Relaxed structures from a DFT study of Ce on Be's site in BeO (P63mc)

They can include metastable forms and reference structures, such as a clean host or a free molecule. Learned potentials proposed many of the starting structures, and made any amorphous part.

A periodic cell (Be111CeO112, atomic moments summing to 1.6 μB), relaxed in r2SCAN with forces of up to 0.10 eV/Å left:
224
Lattice="-1.3454 11.6517 -4.3705 -9.4179 6.991 4.3705 9.4179 -2.3303 8.741" pbc="T T T"
O -1.346 8.557 -2.724
O -2.701 10.88 -2.714
O 0.013 10.879 -2.712
O -4.029 13.192 -2.722
Be -1.344 10.109 -2.184
Be -2.731 12.399 -2.04
O 0.018 3.649 -0.7
O -1.404 5.567 -0.537
O -2.704 7.806 -0.535
O 0.001 7.806 -0.535
O -4.045 10.097 -0.531
O -1.347 10.115 -0.526
O 1.352 10.099 -0.53
O -5.385 12.423 -0.533
O -6.704 14.732 -0.536
O -2.742 12.398 -0.433
Ce -0.057 1.594 -0.083
Be -1.379 4.055 -0.023
Be -2.725 6.273 0.007
Be 0.005 6.268 -0.007
Be -4.043 8.555 0
Be -1.348 8.564 0.001
Be 1.357 8.557 0.002
Be -5.382 10.876 0.001
Be -2.703 10.857 0.041
Be 0.01 10.858 0.039
Be -6.721 13.197 -0.002
Be -4.056 13.204 0.04
Be -1.343 13.202 0.003
Be -8.044 15.487 0.006
Be -5.369 15.526 -0.002
Be -9.318 17.774 -0.011
O -1.33 3.887 1.649
O 0.003 6.223 1.65
O -4.019 8.55 1.648
O -6.677 8.56 1.602
O -8.037 10.91 1.599
O 2.669 10.879 1.645
O -6.713 13.219 1.645
O -5.376 15.54 1.646
O -4.027 3.879 1.653
O 1.336 3.889 1.658
O -5.374 6.21 1.656
O -2.693 6.224 1.659
O 2.7 6.22 1.662
O -1.34 8.548 1.652
O 1.348 8.546 1.654
O 4.034 8.546 1.655
O -5.373 10.882 1.653
O -2.691 10.864 1.678
O -0.007 10.863 1.676
O -9.418 13.216 1.652
O -4.044 13.212 1.675
O -1.345 13.203 1.663
O -8.064 15.528 1.658
O 0.002 1.553 2.123
Be -2.681 3.103 2.183
Be 2.684 3.096 2.188
Be -4.027 5.434 2.19
Be 4.032 5.423 2.188
Be -1.343 5.453 2.192
Be 1.349 5.451 2.193
Be -5.347 7.767 2.183
Be -2.68 7.775 2.192
Be 0.002 7.774 2.187
Be 2.688 7.769 2.192
Be -6.725 10.102 2.163
Be -4.036 10.098 2.196
Be -1.348 10.094 2.204
Be 1.335 10.097 2.196
Be 3.998 10.099 2.177
Be -5.382 12.431 2.195
Be -2.69 12.429 2.192
Be -0.001 12.428 2.192
Be -8.055 12.461 2.181
Be -9.416 14.772 2.186
Be -6.714 14.767 2.189
Be -4.042 14.762 2.197
Be -8.058 17.083 2.191
Be 1.388 0.751 2.321
Be 0.005 3.157 2.332
O -7.656 7.526 3.678
O 6.271 9.815 3.672
O 4.049 0.778 3.842
O -2.676 3.098 3.841
O 2.681 3.092 3.846
O 5.38 3.104 3.837
O -6.66 5.336 3.837
O -4.008 5.424 3.837
O -1.34 5.443 3.841
O 1.345 5.439 3.842
O 4.015 5.397 3.837
O 5.306 7.646 3.834
O -5.26 7.761 3.836
O -2.657 7.771 3.84
O 0.001 7.766 3.838
O 2.666 7.753 3.839
O -6.745 10.092 3.826
O -4.035 10.102 3.843
O -1.354 10.098 3.848
O 1.308 10.096 3.844
O 3.9 10.088 3.832
O -5.376 12.429 3.843
O -2.689 12.428 3.841
O -0.001 12.428 3.842
O -8.007 12.558 3.837
O -6.703 14.794 3.84
O -4.041 14.757 3.836
O 1.398 0.746 3.936
O 0.001 3.164 3.94
Be 5.221 10.823 4.348
Be -2.688 15.52 4.348
Be 4.037 -0.773 4.37
Be 2.713 1.548 4.41
Be 5.389 1.554 4.373
Be -1.355 3.902 4.411
Be 1.359 3.899 4.412
Be 4.028 3.863 4.373
Be -5.346 6.194 4.364
Be -2.677 6.218 4.371
Be 0.004 6.216 4.376
Be 2.686 6.204 4.372
Be 5.352 6.152 4.375
Be 6.617 8.423 4.358
Be -6.598 8.501 4.359
Be -3.982 8.549 4.378
Be -1.331 8.546 4.376
Be 1.334 8.542 4.374
Be 4 8.518 4.361
Be -5.381 10.874 4.37
Be -2.694 10.879 4.375
Be -0.017 10.877 4.375
Be 2.628 10.877 4.379
Be -8.023 11.035 4.36
Be -4.032 13.201 4.37
Be -1.345 13.202 4.37
Be 1.345 13.203 4.372
Be -6.688 13.261 4.38
Be -5.37 15.553 4.372
O 6.675 -0.76 5.968
O 2.7 1.557 6.047
O 5.382 1.556 6.027
O -1.354 3.893 6.046
O 1.359 3.889 6.046
O 4.037 3.878 6.023
O 6.715 3.903 6.013
O -5.373 6.212 6.018
O -2.684 6.218 6.021
O 0.003 6.214 6.026
O 2.692 6.212 6.022
O 5.374 6.207 6.025
O -6.725 8.528 6.029
O -4.025 8.547 6.026
O -1.338 8.546 6.024
O 1.343 8.544 6.023
O 4.034 8.542 6.013
O -5.392 10.862 6.02
O -2.696 10.871 6.022
O -0.004 10.874 6.022
O 2.684 10.871 6.026
O -4.043 13.183 6.015
O -1.346 13.194 6.022
O 1.354 13.185 6.018
O -2.7 15.489 5.971
Be 6.741 0.774 6.545
Be 8.056 3.146 6.546
Be -4.03 5.438 6.55
Be 2.69 7.766 6.547
Be -1.346 14.754 6.533
Be 4.04 0.778 6.564
Be 0.002 3.104 6.554
Be 2.7 3.106 6.569
Be 5.382 3.109 6.557
Be -1.342 5.444 6.567
Be 1.348 5.44 6.566
Be 4.035 5.429 6.556
Be 6.722 5.451 6.555
Be -5.365 7.763 6.562
Be -2.685 7.771 6.551
Be 0.002 7.766 6.56
Be 5.368 7.759 6.561
Be -4.038 10.095 6.558
Be -1.347 10.101 6.551
Be 1.339 10.099 6.556
Be 4.025 10.089 6.559
Be -2.692 12.421 6.554
Be 0.001 12.423 6.556
Be 2.698 12.418 6.558
Be -4.052 14.728 6.551
O 4.033 0.778 8.213
O 6.743 0.771 8.213
O 0.002 3.098 8.193
O 2.7 3.102 8.207
O 5.377 3.113 8.211
O -4.036 5.443 8.194
O -1.342 5.442 8.216
O 1.349 5.438 8.212
O 4.041 5.432 8.199
O -2.692 7.776 8.188
O 0.002 7.768 8.21
O 2.699 7.772 8.186
O -1.346 10.107 8.194
O 1.344 10.105 8.198
O -2.691 12.42 8.205
O 0.002 12.422 8.209
O -1.348 14.773 8.195
Be 5.378 1.557 8.745
Be 1.348 3.866 8.718
Be 4.033 3.883 8.744
Be -2.703 6.228 8.714
Be 2.707 6.222 8.716
Be -1.357 8.558 8.712
Be 1.36 8.554 8.716
Be -2.692 10.874 8.736
Be -0.002 10.873 8.738
Be -1.344 13.201 8.735
Be 0.007 6.214 8.758
O 1.359 3.833 10.344
O -1.381 8.588 10.337
O 0.021 6.204 10.425
Be -1.463 5.387 10.848
Be 1.459 5.373 10.847
Be -0.013 7.898 10.846
Be 2.709 3.076 10.924

A periodic cell (Be111CeO112, charge -2, atomic moments summing to 1.6 μB), relaxed in r2SCAN:
224
Lattice="-1.3454 11.6517 -4.3705 -9.4179 6.991 4.3705 9.4179 -2.3303 8.741" pbc="T T T"
O -1.338 8.552 -2.722
O -2.697 10.861 -2.692
O 0.017 10.877 -2.724
O -4.055 13.196 -2.676
Be -1.34 10.106 -2.19
Be -2.723 12.416 -2.081
O 0.029 3.724 -0.57
O -1.416 5.577 -0.53
O -2.698 7.814 -0.538
O 0.009 7.804 -0.534
O -4.045 10.1 -0.527
O -1.342 10.112 -0.529
O 1.351 10.102 -0.539
O -5.388 12.417 -0.521
O -6.699 14.722 -0.531
O -2.733 12.404 -0.45
Ce 0 1.558 -0.25
Be -1.376 4.038 0.031
Be 0.006 6.247 -0.015
Be -2.727 6.271 -0.002
Be -4.035 8.557 -0.004
Be -1.34 8.561 -0.005
Be 1.362 8.56 -0.002
Be -5.388 10.872 0.01
Be -2.699 10.864 0.027
Be 0.011 10.868 0.021
Be -6.725 13.186 0.009
Be -4.052 13.204 0.032
Be -8.038 15.476 0.008
Be -5.367 15.524 0
Be -9.308 17.769 -0.03
O 1.352 8.55 1.649
O -6.618 8.555 1.58
O -3.997 8.554 1.645
O -1.331 8.55 1.649
O -8.036 10.896 1.623
O 2.661 10.88 1.638
O -5.372 15.541 1.646
O -4.037 3.885 1.662
O -1.344 3.912 1.696
O 1.363 3.903 1.682
O -5.362 6.207 1.651
O -2.69 6.231 1.661
O 0.01 6.224 1.651
O 2.711 6.228 1.663
O 4.036 8.546 1.656
O -5.366 10.882 1.656
O -2.686 10.87 1.669
O -0.009 10.869 1.663
O -9.411 13.222 1.658
O -6.71 13.217 1.651
O -4.04 13.214 1.672
O -1.351 13.206 1.655
O -8.059 15.528 1.66
O -0.022 1.571 2.044
Be -2.688 3.108 2.188
Be 2.695 3.099 2.183
Be -4.023 5.432 2.184
Be 4.046 5.43 2.183
Be -1.34 5.459 2.198
Be 1.36 5.454 2.195
Be -5.328 7.768 2.177
Be -2.67 7.777 2.188
Be 0.013 7.775 2.18
Be 2.703 7.778 2.189
Be -6.749 10.09 2.17
Be -4.034 10.101 2.191
Be -1.343 10.098 2.195
Be 1.342 10.108 2.186
Be 4.015 10.118 2.18
Be -8.065 12.426 2.19
Be -5.381 12.429 2.195
Be -2.688 12.434 2.188
Be -0.003 12.434 2.185
Be -9.411 14.763 2.186
Be -6.711 14.763 2.191
Be -4.033 14.768 2.201
Be -8.058 17.089 2.184
Be 1.361 0.772 2.266
Be 0 3.148 2.289
O -7.582 7.487 3.634
O 4.041 0.772 3.823
O 2.689 3.089 3.837
O 5.386 3.113 3.822
O -6.642 5.314 3.834
O -4 5.423 3.836
O 1.353 5.446 3.841
O 4.018 5.394 3.828
O -1.335 5.452 3.846
O 5.305 7.624 3.836
O -5.231 7.762 3.833
O -2.644 7.775 3.836
O 0.01 7.771 3.832
O 2.674 7.763 3.834
O 6.221 9.777 3.791
O -6.714 10.099 3.834
O -4.019 10.107 3.839
O -1.348 10.102 3.841
O 1.304 10.101 3.836
O 3.888 10.104 3.838
O -5.361 12.439 3.843
O -2.682 12.435 3.837
O -0.004 12.431 3.838
O -7.981 12.578 3.842
O -6.693 14.804 3.839
O -4.031 14.767 3.838
O 1.381 0.754 3.9
O -2.678 3.101 3.851
O 0.004 3.157 3.918
Be -6.588 8.503 4.344
Be 4.044 -0.766 4.369
Be 2.712 1.543 4.397
Be 0.001 1.554 4.361
Be 5.39 1.554 4.421
Be -1.347 3.901 4.398
Be 1.362 3.892 4.39
Be 4.036 3.859 4.372
Be 5.357 6.146 4.37
Be -5.34 6.194 4.356
Be -2.672 6.222 4.373
Be 0.011 6.221 4.374
Be 2.699 6.213 4.362
Be 6.617 8.418 4.381
Be -1.323 8.549 4.374
Be 1.345 8.55 4.367
Be 4.022 8.537 4.352
Be -3.969 8.553 4.378
Be 5.242 10.834 4.399
Be -5.371 10.877 4.366
Be -2.686 10.886 4.372
Be -0.013 10.882 4.372
Be 2.63 10.887 4.373
Be -8.013 11.043 4.388
Be -4.021 13.214 4.374
Be -1.34 13.215 4.373
Be -6.675 13.271 4.38
Be -5.359 15.566 4.379
O 6.644 -0.8 5.942
O 2.668 1.554 6.031
O 5.275 1.619 5.987
O -1.35 3.893 6.033
O 1.357 3.883 6.019
O 4.023 3.904 6.012
O 6.713 3.913 6.008
O -5.371 6.214 6.008
O -2.684 6.223 6.014
O 0.011 6.217 6.012
O 2.704 6.225 6.002
O 5.38 6.209 6.022
O -6.718 8.533 6.015
O -1.334 8.549 6.015
O 1.349 8.548 6.013
O 4.039 8.546 6.014
O -4.018 8.551 6.021
O -5.378 10.868 6.015
O -2.687 10.875 6.014
O 0 10.873 6.018
O 2.679 10.868 6.032
O -4.032 13.19 6.013
O -1.339 13.192 6.02
O 1.362 13.171 6.014
O -2.684 15.495 5.99
Be 4.065 0.799 6.543
Be 0.003 3.109 6.549
Be 2.706 3.101 6.548
Be 5.379 3.078 6.537
Be -4.029 5.442 6.55
Be 1.369 5.434 6.532
Be 4.041 5.432 6.546
Be 2.694 7.772 6.545
Be -1.343 14.782 6.535
Be 8.051 3.131 6.55
Be -1.339 5.446 6.562
Be 6.725 5.444 6.55
Be -5.366 7.767 6.559
Be -2.682 7.775 6.564
Be 0.007 7.77 6.56
Be 5.373 7.759 6.562
Be -4.029 10.098 6.561
Be -1.343 10.103 6.553
Be 1.34 10.096 6.563
Be 4.022 10.09 6.57
Be -2.684 12.43 6.553
Be 0.004 12.424 6.554
Be 2.703 12.414 6.557
Be -4.022 14.762 6.556
Be 7.267 0.475 6.774
O 1.402 5.413 8.139
O 4.023 0.78 8.209
O 0.008 3.105 8.185
O 2.712 3.093 8.188
O 5.375 3.124 8.209
O -4.038 5.446 8.181
O -1.339 5.443 8.184
O 4.06 5.434 8.187
O -2.689 7.778 8.185
O 0.007 7.768 8.184
O 2.699 7.771 8.184
O -1.342 10.112 8.183
O 1.343 10.097 8.205
O -2.684 12.416 8.202
O 0.01 12.414 8.208
O -1.334 14.751 8.203
O 6.711 0.794 8.288
Be 2.698 1.549 8.733
Be 5.376 1.561 8.718
Be 1.366 3.861 8.701
Be 4.042 3.882 8.731
Be -2.697 6.235 8.727
Be 0.055 6.186 8.706
Be 2.723 6.217 8.702
Be -1.355 8.555 8.729
Be -2.689 10.867 8.739
Be -0.002 10.864 8.748
Be -1.337 13.196 8.733
Be -1.332 3.899 8.753
Be 1.342 8.535 8.754
O 0.209 6.08 10.238
O 1.398 3.786 10.321
O -1.358 8.644 10.315
Be 1.504 5.347 10.787
Be 2.722 3.062 10.917
Be -1.381 5.567 10.944
Be -0.121 7.756 10.959

A periodic cell (Be111CeO112, charge -3, atomic moments summing to 0.9 μB), relaxed in r2SCAN with forces of up to 0.16 eV/Å left:
224
Lattice="-1.3454 11.6517 -4.3705 -9.4179 6.991 4.3705 9.4179 -2.3303 8.741" pbc="T T T"
O -1.355 8.554 -2.724
O 0.021 10.838 -2.659
O -2.719 10.873 -2.706
O -4.047 13.193 -2.721
Be -1.357 10.101 -2.189
Be -2.695 12.415 -2.118
O -0.054 3.695 -0.679
O -1.429 5.594 -0.527
O -2.713 7.814 -0.539
O -0.004 7.803 -0.536
O -4.045 10.092 -0.543
O -1.355 10.108 -0.528
O 1.349 10.089 -0.522
O -5.386 12.42 -0.548
O -2.728 12.406 -0.473
O -6.69 14.707 -0.539
Ce 0.035 1.527 -0.339
Be -1.405 4.045 -0.02
Be -2.737 6.282 0.006
Be -0.006 6.252 -0.022
Be 1.351 8.546 -0.001
Be -4.053 8.562 0.001
Be -1.355 8.562 -0.005
Be -2.712 10.864 0.026
Be -0.001 10.857 0.027
Be 2.687 10.87 0.01
Be -6.716 13.177 -0.002
Be -4.053 13.192 0.021
Be -1.347 13.199 -0.013
Be -8.038 15.447 0
Be -5.367 15.515 -0.008
Be -5.387 10.868 0.055
Be -9.276 17.71 0.062
O -4.026 3.867 1.643
O 0 6.217 1.644
O -6.579 8.482 1.6
O -3.979 8.547 1.639
O -1.329 8.543 1.648
O 4.007 8.534 1.649
O -8.074 10.948 1.559
O -5.263 10.939 1.615
O 2.616 10.877 1.648
O -6.714 13.216 1.641
O -1.347 13.207 1.647
O -5.379 15.537 1.639
O -1.346 3.89 1.653
O 1.335 3.898 1.669
O -5.334 6.181 1.658
O -2.685 6.223 1.66
O 2.69 6.212 1.656
O 1.339 8.537 1.651
O -2.665 10.869 1.66
O -0.017 10.864 1.665
O -9.428 13.232 1.651
O -4.03 13.23 1.653
O -8.06 15.512 1.663
O 0.035 1.527 2.014
Be -2.683 3.091 2.171
Be 0.007 3.105 2.25
Be 2.686 3.102 2.186
Be -4.017 5.421 2.184
Be -1.342 5.439 2.182
Be 1.344 5.442 2.188
Be 4.036 5.421 2.175
Be -5.306 7.764 2.185
Be -2.67 7.778 2.186
Be 0.002 7.765 2.18
Be 2.686 7.758 2.184
Be -4.062 10.117 2.172
Be -1.355 10.099 2.194
Be 1.312 10.095 2.191
Be 3.96 10.097 2.188
Be -8.058 12.435 2.169
Be -5.378 12.389 2.17
Be -2.696 12.429 2.181
Be -0.014 12.431 2.189
Be -6.713 14.747 2.185
Be -9.425 14.768 2.176
Be -4.041 14.755 2.183
Be -8.054 17.065 2.205
Be 1.383 0.748 2.285
Be -7.355 9.676 2.371
O 6.188 9.844 3.689
O -2.677 3.095 3.828
O 2.675 3.099 3.85
O 5.369 3.108 3.835
O -6.622 5.263 3.841
O -3.995 5.409 3.831
O -1.336 5.437 3.831
O 1.339 5.436 3.838
O 4.007 5.401 3.834
O 2.661 7.744 3.831
O 5.302 7.653 3.828
O -5.185 7.758 3.841
O -2.632 7.769 3.832
O 0.004 7.762 3.829
O -4.032 10.099 3.838
O -1.359 10.098 3.838
O 1.287 10.089 3.834
O 3.855 10.087 3.84
O -5.385 12.42 3.835
O -2.703 12.424 3.819
O 0.002 12.423 3.822
O -8.015 12.548 3.835
O -4.061 14.743 3.815
O -6.714 14.781 3.836
O 1.389 0.744 3.921
O 4.047 0.77 3.852
O -0.001 3.143 3.895
O -7.463 7.411 3.897
O -6.767 10.066 3.902
Be -5.406 10.858 4.331
Be -2.699 15.513 4.336
Be 2.702 1.549 4.399
Be 5.385 1.558 4.378
Be -1.35 3.885 4.383
Be 1.342 3.892 4.4
Be 4.02 3.869 4.372
Be -5.349 6.19 4.352
Be -2.677 6.215 4.362
Be 0.001 6.212 4.374
Be 2.678 6.201 4.375
Be 5.352 6.166 4.363
Be -6.528 8.491 4.435
Be -1.326 8.55 4.369
Be 1.337 8.54 4.367
Be 3.999 8.525 4.352
Be 6.606 8.471 4.367
Be -3.952 8.556 4.375
Be 5.21 10.837 4.352
Be -2.706 10.885 4.37
Be -0.029 10.882 4.378
Be 2.607 10.875 4.378
Be -8.074 11.008 4.368
Be -6.693 13.239 4.367
Be -4.04 13.191 4.36
Be -1.351 13.205 4.419
Be 1.333 13.206 4.37
Be -5.377 15.544 4.369
O -2.759 15.49 5.926
O 6.518 -0.745 5.976
O 2.679 1.564 6.034
O 5.333 1.582 6.021
O -1.354 3.883 6.013
O 1.343 3.895 6.039
O 4.019 3.889 6.016
O 6.68 3.945 6.01
O -5.378 6.208 6.019
O -2.698 6.22 6
O -0.007 6.217 6.011
O 2.676 6.21 6.023
O 5.356 6.216 6.018
O -4.017 8.543 6.032
O -1.347 8.547 6.002
O 1.351 8.541 6.001
O 4.026 8.538 6.007
O -2.714 10.849 6.014
O 0.003 10.842 6.013
O -5.394 10.864 6.02
O 2.679 10.86 6.019
O -1.348 13.059 5.978
O 1.371 13.146 6.006
O -4.055 13.178 6.004
O -6.69 8.534 6.085
Be 6.711 0.785 6.51
Be -4.036 5.434 6.546
Be -1.362 5.432 6.541
Be 6.706 5.469 6.547
Be -0.002 7.783 6.541
Be -1.355 10.106 6.545
Be -2.665 12.439 6.53
Be -0.033 12.432 6.535
Be -4.038 14.732 6.537
Be 4.017 0.78 6.557
Be -0.004 3.102 6.564
Be 2.685 3.113 6.569
Be 5.367 3.123 6.551
Be 8.027 3.174 6.553
Be 1.326 5.446 6.596
Be 4.021 5.435 6.56
Be -5.353 7.758 6.579
Be -2.681 7.769 6.557
Be 2.688 7.763 6.562
Be 5.359 7.765 6.563
Be -4.042 10.097 6.551
Be 1.334 10.094 6.553
Be 4.025 10.083 6.559
Be 2.697 12.398 6.552
Be -1.3 15.503 6.74
O -1.402 5.41 8.136
O -0.006 7.827 8.136
O 4.022 0.776 8.203
O 6.72 0.778 8.195
O 0 3.098 8.19
O 2.699 3.105 8.194
O 5.37 3.115 8.206
O -4.06 5.432 8.183
O 4.038 5.425 8.19
O 1.307 5.457 8.236
O -2.7 7.776 8.187
O 2.695 7.765 8.19
O -1.361 10.124 8.183
O 1.344 10.115 8.186
O -2.703 12.429 8.198
O -0.002 12.416 8.206
O -1.342 14.8 8.269
Be 5.373 1.553 8.729
Be -2.714 6.221 8.749
Be -0.109 6.274 8.735
Be -1.363 8.567 8.748
Be 1.356 8.554 8.71
Be -2.698 10.89 8.732
Be -0.013 10.875 8.734
Be -1.352 13.226 8.695
Be 1.34 3.878 8.763
Be 4.026 3.883 8.752
Be 2.689 6.213 8.763
O -0.556 6.532 10.165
O 1.469 3.778 10.341
O -1.476 8.707 10.347
Be -1.42 5.383 10.83
Be 0 7.855 10.831
Be 2.727 3.035 10.927
Be 1.538 5.32 11.068

A periodic cell (Be111CeO112, charge -1, atomic moments summing to 2.1 μB), relaxed in r2SCAN:
224
Lattice="-1.3454 11.6517 -4.3705 -9.4179 6.991 4.3705 9.4179 -2.3303 8.741" pbc="T T T"
O -1.347 8.546 -2.721
O -2.706 10.866 -2.709
O 0.015 10.866 -2.71
O -4.051 13.197 -2.708
Be -1.346 10.105 -2.191
Be -2.72 12.412 -2.087
O 0.002 3.688 -0.665
O -1.417 5.57 -0.534
O -2.708 7.809 -0.537
O 0.001 7.803 -0.536
O -4.049 10.099 -0.533
O -1.348 10.112 -0.53
O 1.353 10.099 -0.533
O -5.387 12.418 -0.532
O -2.734 12.403 -0.457
O -6.701 14.723 -0.538
Ce 0.001 1.555 -0.226
Be -1.385 4.03 -0.006
Be -2.729 6.273 0.004
Be 0.001 6.254 -0.013
Be -4.047 8.558 -0.003
Be -1.349 8.562 -0.004
Be 1.356 8.556 -0.002
Be -5.388 10.872 0.004
Be -2.703 10.863 0.026
Be 0.008 10.863 0.024
Be -6.721 13.19 -0.002
Be -4.052 13.201 0.025
Be -8.041 15.474 0.004
Be -5.369 15.524 -0.006
Be -9.313 17.759 -0.009
O 0.003 6.223 1.646
O -1.339 8.549 1.648
O 1.348 8.547 1.65
O -6.675 8.556 1.595
O -4.019 8.552 1.644
O -8.039 10.913 1.597
O 2.67 10.88 1.642
O -6.713 13.217 1.645
O -5.377 15.54 1.643
O -4.035 3.883 1.65
O -1.344 3.902 1.663
O 1.346 3.899 1.662
O -5.376 6.211 1.653
O -2.698 6.23 1.658
O 2.703 6.224 1.659
O 4.035 8.548 1.654
O -5.376 10.879 1.653
O -2.691 10.868 1.667
O -0.007 10.867 1.665
O -9.419 13.212 1.653
O -4.042 13.211 1.666
O -1.346 13.204 1.654
O -8.064 15.522 1.658
O -0.002 1.553 2.055
Be -2.685 3.104 2.18
Be 2.685 3.099 2.179
Be -4.031 5.436 2.185
Be 4.036 5.425 2.184
Be -1.346 5.453 2.188
Be 1.35 5.45 2.188
Be -5.356 7.77 2.183
Be -2.682 7.778 2.186
Be 0.004 7.773 2.18
Be 2.693 7.772 2.188
Be -6.749 10.086 2.177
Be -4.039 10.1 2.19
Be -1.349 10.097 2.194
Be 1.336 10.1 2.189
Be 4.013 10.104 2.184
Be -8.058 12.45 2.184
Be -5.382 12.427 2.19
Be -2.689 12.431 2.184
Be -0.002 12.43 2.184
Be -9.417 14.764 2.186
Be -6.714 14.763 2.187
Be -4.04 14.762 2.189
Be -8.06 17.081 2.188
Be 1.372 0.759 2.282
Be 0 3.138 2.283
O -7.575 7.48 3.696
O 6.227 9.808 3.708
O 4.049 0.776 3.838
O -2.679 3.098 3.839
O 2.682 3.092 3.838
O 5.38 3.1 3.833
O -6.65 5.31 3.836
O -4.006 5.421 3.832
O -1.341 5.445 3.837
O 1.346 5.441 3.837
O 4.014 5.394 3.833
O 5.306 7.638 3.833
O -5.232 7.766 3.835
O -2.647 7.773 3.834
O 0.005 7.767 3.83
O 2.668 7.756 3.833
O -6.715 10.106 3.836
O -4.023 10.107 3.839
O -1.352 10.101 3.839
O 1.303 10.099 3.836
O 3.889 10.099 3.833
O -5.369 12.436 3.839
O -2.686 12.433 3.835
O -0.006 12.431 3.835
O -7.999 12.562 3.838
O -6.701 14.797 3.838
O -4.04 14.759 3.828
O 1.388 0.751 3.912
O 0.001 3.154 3.912
Be 4.04 -0.774 4.369
Be 2.708 1.547 4.396
Be 5.391 1.55 4.374
Be 0 1.552 4.359
Be -1.351 3.897 4.393
Be 1.354 3.894 4.392
Be 4.027 3.86 4.368
Be -5.348 6.195 4.356
Be -2.678 6.219 4.365
Be 0.003 6.216 4.368
Be 2.688 6.206 4.365
Be 5.353 6.151 4.372
Be 6.622 8.436 4.364
Be -6.582 8.505 4.362
Be -1.327 8.548 4.369
Be 1.338 8.546 4.366
Be 4.009 8.529 4.355
Be -3.97 8.553 4.375
Be 5.238 10.84 4.364
Be -5.373 10.879 4.367
Be -2.69 10.884 4.371
Be -0.019 10.88 4.37
Be 2.626 10.882 4.375
Be -8.032 11.022 4.364
Be -4.029 13.206 4.368
Be -1.345 13.211 4.372
Be -6.685 13.261 4.377
Be -5.367 15.556 4.371
O 6.679 -0.765 5.967
O 2.697 1.555 6.035
O 5.38 1.556 6.022
O -1.353 3.89 6.029
O 1.355 3.887 6.029
O 4.033 3.877 6.017
O 6.714 3.897 6.012
O -5.374 6.212 6.014
O -2.687 6.22 6.011
O 0.002 6.215 6.012
O 2.695 6.212 6.011
O 5.374 6.203 6.022
O -6.713 8.532 6.03
O -4.02 8.549 6.024
O -1.338 8.548 6.014
O 1.346 8.547 6.011
O 4.033 8.542 6.01
O -5.384 10.867 6.019
O -2.692 10.874 6.019
O -0.006 10.875 6.017
O 2.678 10.872 6.024
O -4.041 13.185 6.012
O -1.345 13.198 6.021
O 1.351 13.186 6.013
O -2.705 15.49 5.968
Be 0.001 3.105 6.546
Be -4.031 5.439 6.545
Be -2.683 7.771 6.549
Be 0.004 7.77 6.547
Be 2.691 7.767 6.542
Be -1.347 10.101 6.55
Be -1.345 14.784 6.548
Be 4.041 0.778 6.559
Be 6.754 0.764 6.551
Be 2.696 3.105 6.559
Be 5.381 3.106 6.553
Be 8.058 3.129 6.554
Be -1.346 5.441 6.552
Be 1.35 5.439 6.55
Be 4.036 5.428 6.551
Be 6.721 5.444 6.554
Be -5.365 7.764 6.558
Be 5.369 7.759 6.558
Be -4.035 10.097 6.555
Be 1.338 10.1 6.553
Be 4.024 10.09 6.558
Be -2.689 12.428 6.553
Be -0.002 12.427 6.553
Be 2.694 12.419 6.555
Be -4.044 14.736 6.553
O 4.023 0.783 8.208
O 6.713 0.788 8.209
O 0 3.102 8.184
O 2.696 3.103 8.197
O 5.368 3.12 8.208
O -4.037 5.445 8.189
O -1.351 5.437 8.183
O 1.357 5.434 8.18
O 4.04 5.433 8.193
O -2.69 7.773 8.184
O 0.002 7.778 8.18
O 2.695 7.771 8.18
O -1.348 10.103 8.191
O 1.343 10.102 8.194
O -2.693 12.41 8.204
O 0.003 12.41 8.208
O -1.345 14.742 8.206
Be 2.686 1.555 8.738
Be 5.372 1.562 8.737
Be -1.343 3.878 8.719
Be 1.346 3.874 8.717
Be 4.028 3.886 8.741
Be -2.696 6.223 8.719
Be 0.004 6.215 8.72
Be 2.7 6.219 8.716
Be 1.353 8.549 8.718
Be -1.35 8.551 8.718
Be -2.692 10.868 8.737
Be -0.003 10.866 8.739
Be -1.345 13.192 8.735
O 1.362 3.834 10.336
O 0.011 6.212 10.304
O -1.377 8.585 10.337
Be 2.702 3.083 10.924
Be -1.418 5.399 10.88
Be 1.425 5.392 10.867
Be -0.002 7.855 10.878
